| Compound | Symmetry | Method | Result | measured |
|---|---|---|---|---|
| Co<sub>2</sub>N | Pbcn | r²SCAN+rVV10 | cell volume per atom 9 Å³ per atom | Co2N (Pnnm): volume = 9.52 Å³/atom (diffraction) |
| Hf<sub>2</sub>MoSe<sub>6</sub> | C2/m | r²SCAN+rVV10 | net magnetic moment μ 0.2 μB/atom | - |